Measurements on unstrained MgTe (phase not stated) find a band gap of 3.49 eV. LDA (VWN) gives NiAs-type MgTe ((0001) in-plane biaxial strain of +1.5%, no out-of-plane cell relaxation) a calculated band gap of 0.70 eV.

PBEsol gives CuPdSrGe2 (#119) (under 16 GPa) a volume of 16.4 Å³/atom.

PET-OMat-S (machine-learned potential) gives In2Sc3Y2N7 (#160) (-4.5% isotropic strain within the (0001) plane) a lowest optical phonon at the zone centre (negative if imaginary) of 63.27 cm⁻¹.

SevenNet-0 (machine-learned potential) predicts that Rh2MgCa2 (#71) (remark: doubtful: it relaxed to a cell whose proportions differ from the given one's by over 8%) has a volume of 21.9 Å³/atom.

HSE06 gives BeZnPb2P2As2 (P1) a density of 6.181 g/cm³, a mean distance to the nearest neighbour of 2.344 Å, a lattice constant a of 5.707 Å, a lattice constant b of 5.709 Å, a lattice constant c of 7.035 Å and a mean distance from the Pb site to its 4 nearest neighbours of 2.654 Å.

HSE06 predicts that Cu3Ru (#139) (remark: without LO-TO splitting) has a highest zone-center phonon frequency of 253 cm-1.

LDA predicts that W3Ti3Ge2Si (#189) has a formation energy of -0.45 eV/atom.

LDA gives AlIn2ScN4 (#65) (under 6 GPa) a calculated band gap of 1.13 eV.

HSE06 predicts that InCu2 (#15) ((010) in-plane biaxial strain of +2.4%, no out-of-plane cell relaxation) (remark: without LO-TO splitting) has a highest zone-center phonon frequency of 180 cm-1.

In experiments on SrF2 (Fm-3m), the cohesive energy is 5.3 eV per atom. AFQMC predicts that cubic SrF2 has a cohesive energy of 5.371 eV/atom.

r²SCAN predicts that ZnMg2Cd2Se5 (#160) has a calculated band gap of 1.56 eV.

PBE0 predicts that InSc2BN4 (#6) (remark: without LO-TO splitting) has a highest zone-center phonon frequency of 1123 cm-1.

When unstrained ZnIn2Se4 (phase not stated) is measured, the band gap is 1.82 eV (one of three discrepant reported values). vdW-DF3-opt1 predicts that ZnIn2Se4 (P-42m) (-1% biaxial strain in the (001) plane) has a calculated band gap of 0.85 eV.

PBEsol predicts that Ag2RbCl3 (#71) has a transverse speed of sound in a polycrystal of 1.329 km/s and an elastic Debye temperature of 151.1 K.

PET-OMAD-S (machine-learned potential) gives zinc-blende PbSe a highest zone-centre vibration of the computed cell of 129.1 cm⁻¹.

WC predicts that K4H3F (I4/mmm) has a formation energy of -0.84 eV/atom.

HSE06 gives AlNi2Zr2Sb (#122) a lattice constant a of 6.002 Å, a lattice constant c of 12.01 Å, a density of 6.887 g/cm³ and a mean distance to the nearest neighbour of 2.564 Å.

Measurements on Mg4Sr (P63/mmc) find a volume of 30.15 Å³/atom (diffraction). PBEsol gives Mg4Sr (#87) a volume of 27.4 Å³/atom.

LDA gives half-Heusler BiIrHf a bulk modulus of 161 GPa.

GFN1-xTB (tight binding) gives TiW2S5Te (#8) a lowest optical phonon at the zone centre (negative if imaginary) of 73.18 cm⁻¹.

PBEsol predicts that Ag10PtAu (Fmmm) (+3% biaxial strain in the (100) plane, other dimensions held) has a density of states within about 0.4 eV of the Fermi level of 0.292 states/eV per atom, an energy relative to the unstrained cell of 24.32 meV/atom and a mean in-plane stress, positive in tension of 7.272 GPa.

PBEsol gives Cu4ZrTe4 (I-42m) a volume of 23.9 Å³/atom.

HSE06 gives Ti3NbSb2P2 (#156) a volume of 17.8 Å³/atom.

PBEsol gives GaAlPdRu (#47) a volume of 13.6 Å³/atom.

HSE06 predicts that Ir2VTaO8 (#71) ((001) in-plane biaxial strain of +1%, no out-of-plane cell relaxation) has a density of states within about 0.4 eV of the Fermi level of 0.119 states/eV per atom, a largest spin moment on one atom of 1.117 μB, an energy relative to the unstrained cell of 5.073 meV/atom and a mean in-plane stress, positive in tension of 7.367 GPa.

r²SCAN predicts that Mg4Pt3AuAl2 (C2) has a density of 8.776 g/cm³, a mean distance to the nearest neighbour of 2.590 Å, a lattice constant a of 8.896 Å, a lattice constant b of 5.491 Å, a lattice constant c of 8.165 Å and a β of the conventional cell of 117.7 °.

PBEsol predicts that SnAl2ZnSb4 (#121) has a hole mass (harmonic mean over directions) of 0.085 m_e, a shear modulus (Hill average) of 26.68 GPa, a Young's modulus (Hill average) of 68.03 GPa, an elastic constant C11 of 74.88 GPa and an elastic constant C12 of 38.95 GPa.

HSE06 gives ZnHfCd (#107) a density of states within about 0.2 eV of the Fermi level of 0.467 states/eV per atom, a mean Fermi velocity of 5.826 10⁵ m/s, a shear modulus (Hill average) of 45.39 GPa, a Young's modulus (Hill average) of 116.1 GPa, an elastic constant C11 of 131.9 GPa and an elastic constant C12 of 72.51 GPa.

r2SCAN+rVV10 predicts that CoTiSi (#129) has a density of states within about 0.2 eV of the Fermi level of 0.743 states/eV per atom.

PBEsol predicts that Ga3RuCaLi (#160) has a density of states within about 0.2 eV of the Fermi level of 0.616 states/eV per atom, a shear modulus (Hill average) of 40.19 GPa, a Young's modulus (Hill average) of 104.2 GPa, an elastic constant C11 of 130.0 GPa, an elastic constant C12 of 51.28 GPa and an elastic constant C13 of 57.67 GPa.

HSE06 predicts that Bi2Mg2Sr (#164) has a calculated band gap of 1.07 eV.

r²SCAN gives AuCu2 (#71) (in the Pd2Au lattice) a phonon-limited resistivity at 300 K of 6.7 μΩ cm.